| formula | symmetry | system | theory | cell volume per atom [Å³ per atom] | lab value |
|---|---|---|---|---|---|
| TaWMoAl | F-43m | - | SevenNet-l3i5 (machine-learned potential) | 16.0 | - |
| Rb | Im$\bar{3}$m | - | vdW-DF-cx | 72.4 | volume = 88.37 Å³/atom (77 K, diffraction) |
| Sc$_2$InN$_3$ | I4/mmm | -0.75% (001) biaxial strain | r²SCAN+rVV10 | 11.7 | - |
| rock salt HfC | Fm$\bar{3}$m | - | r2SCAN | 12.5 | - |
| L12 ZrIr$_3$ | - | +1.5% (001) biaxial strain | LDA | 15.3 | unstrained ZrIr3 (Pm-3m): volume = 15.29 Å³/atom (diffraction) |
| NbWCN | P3m1 | - | PET-OMat-S (machine-learned potential) | 11.0 | - |
| TaSiC2 | P-4m2 | - | PBE | 12.5 | - |
| β-cristobalite SiO2 | I-42d | -1.5% biaxial strain in the (110) plane | non-SCC DFTB (tight binding) | 13.7 | unstrained SiO2 (P3121): volume = 12.62 Å³/atom (diffraction) |
| CdSe | Cmc2$_1$ | - | PBE | 29.9 | CdSe (P63mc): volume = 28.05 Å³/atom (diffraction) |
| merenskyite (PdTe$_2$) | - | - | RPBE | 26.0 | volume = 23.90 Å³/atom (113 K, diffraction) |
| C | Fd-3m | +1.6% uniaxial strain along [001] | PET-OMat-S (machine-learned potential) | 5.8 | unstrained C (Fd-3m): volume = 5.67 Å³/atom (323 K, diffraction) |
| Na$_2$BrF | P4/mmm | - | PBEsol | 20.6 | - |
| wurtzite GaN | P63mc | +1.6% biaxial strain in the (11-20) plane | GFN1-xTB (tight binding) | 13.2 | unstrained GaN (P63mc): volume = 11.52 Å³/atom (diffraction) |
| c-BN | - | - | rVV10 | 6.0 | volume = 5.91 Å³/atom (diffraction) |
| HgZn$_2$SSe$_2$ | I$\bar{4}$m2 | - | PBE+D4 | 23.8 | - |
| NiAl$_2$ | P$\bar{3}$m1 | - | PBEsol | 13.5 | - |
| D022 VAl$_3$ | I4/mmm | under 12 GPa pressure | LDA | 13.0 | - |
| rock salt PbSe | Fm$\bar{3}$m | - | vdW-DF-C09 | 29.1 | volume = 28.67 Å³/atom (298 K, diffraction) |
| Ta3AlC | Pm-3m | - | optB88-vdW | 15.7 | - |
| Cs2AgSbCl6 double perovskite | Fm-3m | +2.4% biaxial strain in the (111) plane | r2SCAN | 31.3 | unstrained Cs2AgSbCl6 (Fm-3m): volume = 30.32 Å³/atom (213 K, diffraction) |
| Ge$_2$O | P$\bar{3}$m1 | - | PBE | 15.3 | - |
| ZrTi3O8 | C222 | - | PBEsol | 12.1 | - |
| TaNbRu$_2$ | P4/mmm | - | PET-OMAD-S (machine-learned potential) | 15.6 | - |
| fcc Cu | - | - | GFN1-xTB (tight binding) | 14.0 | volume = 11.81 Å³/atom (diffraction) |
| C14 SrMg$_2$ | - | - | PBEsol | 30.4 | volume = 31.40 Å³/atom (diffraction) |
| 3C-SiC | F-43m | - | PBEsol | 10.4 | volume = 10.35 Å³/atom (diffraction) |
| zinc-blende AlAs | F-43m | - | LAK | 23.5 | volume = 22.67 Å³/atom (diffraction) |
| Ta$_3$Al | P6$_3$/mmc | - | PBEsol | 17.2 | - |
| wurtzite BP | - | +1.6% (11$\bar{2}$0) biaxial strain | MACE-MPA-0+D3(BJ) (machine-learned potential) | 11.7 | unstrained BP (F-43m): volume = 11.77 Å³/atom (diffraction) |
| TaV | Pm$\bar{3}$m | - | LDA | 14.8 | - |
| wurtzite CdS | P6$_3$mc | under 1 GPa pressure | PBE+D4 | 24.8 | CdS (P63mc) at ambient pressure: volume = 25.12 Å³/atom (diffraction) |
| AlB$_2$N$_2$P | P3m1 | - | MACE-MPA-0 (machine-learned potential) | 9.6 | - |